Computed values

formula  symmetry  case  method  remark  result  lab value
TaSi2C3  P3m1  -0.5% biaxial strain in the (11-20) plane  GGA-PBE  -  lattice parameter a 3.163 Å; c-axis lattice parameter 16.15 Å; calculated density 6.459 g/cm^3; avg. NN distance r_NN 1.934 Å; smallest first-neighbour distance of silicon 1.899 Å; longest Si–neighbour distance in the first coordination sphere 1.940 Å  -
CrTiCN  R3m  -1% equibiaxial strain in (0001)  GGA-PBEsol  not the ground state  lattice parameter a 2.930 Å; c-axis lattice parameter 14.26 Å; calculated density 5.915 g/cm^3; avg. NN distance r_NN 2.037 Å; smallest first-neighbour distance of nitrogen 2.078 Å; longest N–neighbour distance in the first coordination sphere 2.093 Å  -
theta-Al2O3  C2/m  -4.5% biaxial strain in the (001) plane  GGA-PBEsol  -  lattice parameter a 11.28 Å; lattice parameter b 2.788 Å; c-axis lattice parameter 5.860 Å; calculated density 3.800 g/cm^3; avg. NN distance r_NN 1.784 Å; smallest first-neighbour distance of aluminum 1.746 Å  Al2O3 (C2/m): a = 11.86, c = 5.63 Å (powder, X-ray diffraction, on the paper's own axes); unstrained Al2O3 (θ, C2/m): density 3.69 g/cm³
Si2CGe  P3m1  +1% equibiaxial strain in (0001)  GGA-PBEsol  -  lattice parameter a 3.526 Å; c-axis lattice parameter 5.925 Å; calculated density 3.666 g/cm^3; avg. NN distance r_NN 2.054 Å; smallest first-neighbour distance of germanium 2.126 Å; longest Ge–neighbour distance in the first coordination sphere 2.126 Å  -
Co2Ir  I4/mmm  at 10 GPa  GGA-PBEsol  -  lattice parameter a 2.576 Å; c-axis lattice parameter 10.27 Å; calculated density 15.11 g/cm^3; avg. NN distance r_NN 2.461 Å; smallest first-neighbour distance of iridium 2.540 Å; longest Ir–neighbour distance in the first coordination sphere 2.576 Å  -
MgGeO3  P4mm  -  PBE+D3(BJ)  -  lattice parameter a 3.493 Å; c-axis lattice parameter 4.672 Å; calculated density 4.222 g/cm^3; avg. NN distance r_NN 1.866 Å; smallest first-neighbour distance of magnesium 2.083 Å; longest Mg–neighbour distance in the first coordination sphere 2.083 Å  MgGeO3 (ilmenite, R-3): density 4.97 g/cm³
TiMoCo6  P-6m2  -2.4% equibiaxial strain in (0001)  r²SCAN  -  lattice parameter a 4.914 Å; c-axis lattice parameter 4.111 Å; calculated density 9.607 g/cm^3; avg. NN distance r_NN 2.390 Å; smallest first-neighbour distance of molybdenum 2.458 Å; longest Mo–neighbour distance in the first coordination sphere 2.523 Å  -
CdZnF4  Cmmm  -1% uniaxial strain along [100]  GGA-PBEsol  -  lattice parameter a 6.896 Å; lattice parameter b 7.005 Å; c-axis lattice parameter 3.327 Å; calculated density 5.244 g/cm^3; avg. NN distance r_NN 2.059 Å; smallest first-neighbour distance of fluorine 1.981 Å  -
GaP  R-3m  -1.5% biaxial strain in the (0001) plane  GGA-PBEsol  -  lattice parameter a 3.770 Å; c-axis lattice parameter 19.16 Å; calculated density 4.253 g/cm^3; avg. NN distance r_NN 2.272 Å; smallest first-neighbour distance of gallium 2.345 Å; longest Ga–neighbour distance in the first coordination sphere 2.444 Å  unstrained GaP (cubic -43m, F-43m): density 4130 kg/m³
LaRh2As2  P4/nmm  -1.5% biaxial strain in the (001) plane  r²SCAN  -  lattice parameter a 4.261 Å; c-axis lattice parameter 10.11 Å; calculated density 8.950 g/cm^3; avg. NN distance r_NN 2.628 Å; smallest first-neighbour distance of arsenic 2.450 Å; longest As–neighbour distance in the first coordination sphere 2.539 Å  unstrained LaRh2As2 (CaBe2Ge2-type tetragonal, P4/nmm): a = 4.314, c = 9.88 Å (300 K, x-ray diffraction)
Sn2Si3  Cm  -  GGA-PBEsol  -  lattice parameter a 21.52 Å; lattice parameter b 4.153 Å; c-axis lattice parameter 5.881 Å; calculated density 4.221 g/cm^3; avg. NN distance r_NN 2.464 Å; cell angle beta (conventional cell) 105.6 °  -
CuAlTe2  P3m1  at 4 GPa  GGA-PBEsol  -  lattice parameter a 4.144 Å; c-axis lattice parameter 6.834 Å; calculated density 5.647 g/cm^3; avg. NN distance r_NN 2.497 Å; smallest first-neighbour distance of tellurium 2.467 Å; longest Te–neighbour distance in the first coordination sphere 2.668 Å  CuAlTe2 (chalcopyrite, I-42d) at ambient pressure: density 5.5 g/cm³
Cs2Pb2Br5I  Cmmm  -  GGA-PBEsol  -  lattice parameter a 11.77 Å; lattice parameter b 12.19 Å; c-axis lattice parameter 5.849 Å; calculated density 4.775 g/cm^3; avg. NN distance r_NN 3.133 Å; smallest first-neighbour distance of iodine 3.132 Å  -
WMoN2  Imm2  uniaxial strain ε = +0.5% along [100]  r²SCAN  -  lattice parameter a 2.866 Å; lattice parameter b 11.43 Å; c-axis lattice parameter 4.946 Å; calculated density 12.62 g/cm^3; avg. NN distance r_NN 2.166 Å; smallest first-neighbour distance of molybdenum 2.167 Å  -
Rb3Fe2F7  I4/mmm  -  PBE+U  -  lattice parameter a 4.304 Å; c-axis lattice parameter 22.01 Å  -
Ta2S5  Cmmm  -  r²SCAN  -  lattice parameter a 4.883 Å; lattice parameter b 14.89 Å; c-axis lattice parameter 4.740 Å; calculated density 5.033 g/cm^3; avg. NN distance r_NN 2.381 Å; smallest first-neighbour distance of sulfur 2.342 Å  -